[GGA-PBE] LiVO2 in I41/amd, -2.4% uniaxial strain along [110]: density of states within about 0.4 eV of the Fermi level = 0.491 states/eV per atom, largest spin moment on one atom = 1.518 μB, energy relative to the unstrained cell = 3.317 meV/atom, uniaxial stress, positive in tension = -5.124 GPa
[GGA-PBE] L10 FePt: density = 14.89 g/cm³, mean distance to the nearest neighbour = 2.695 Å, lattice constant a = 2.726 Å, lattice constant c = 3.767 Å, mean distance from the Fe site to its 12 nearest neighbours = 2.705 Å; vs lab value: a = 2.724, c = 3.72 Å (X-ray diffraction); FePt (tetraferroplatinum, P4/mmm): density = 15.07 g/cm³
[revPBE+D3(BJ)] PdF2-type MgF2: energy of formation = -3.39 eV/atom; vs lab value: MgF2 (P42/mnm): formation enthalpy = -1124 kJ/mol (quoted CODATA key value)
[GGA-PBEsol] Y3Al5N8 in Cm: energy of formation = -1.38 eV/atom
[revPBE] eta-Cu2In, same cell size and shape as Ni2In: calculated band gap = 0.00 eV
[GGA-PBE] TaW2N3 in P-62c, +1.2% biaxial strain in the (0001) plane: volume = 10.7 Å³/atom
[GGA-PBEsol] TiPBr, 2D sheet, uniaxial strain ε_yy = +3%, y in-plane and ⊥ shortest lattice vector: transverse strain in the plane = -0.352 %
[GGA-PBEsol] rhombohedral NiAgCu4 in No. 166: density = 8.041 g/cm³, mean distance to the nearest neighbour = 2.354 Å, lattice constant a = 3.710 Å, lattice constant c = 21.87 Å, mean distance from the Ni site to its 8 nearest neighbours = 2.332 Å
[GGA-PBEsol] tetragonal BaAl2SnO6 in No. 121: energy of formation = -2.49 eV/atom
[GGA-PBE] LiMnPO4 in Pnma (remark: not the ground state; doubtful: it includes the strain energy of another functional's geometry): energy of formation = -2.16 eV/atom
[Stillinger-Weber (force field)] rhombohedral CdHgSeTe in No. 160, at 1 GPa: volume = 30.0 Å³/atom
[PBE+D4] cubic ordered GaAs0.25P0.75 in No. 215: hole mass (harmonic mean over directions) = 0.175 m_e
[GGA-PBE] trigonal PbCaSb4O12 in No. 162: energy of formation = -1.40 eV/atom
[MACE-MPA-0 (machine-learned potential)] monoclinic TiMo3N4 in No. 10: energy of formation = -0.66 eV/atom
[r²SCAN] SnHfO4 in P-421m: volume = 12.3 Å³/atom
[r²SCAN] orthorhombic K3BiMn2O6 in No. 70: largest spin moment on one atom = 4.520 μB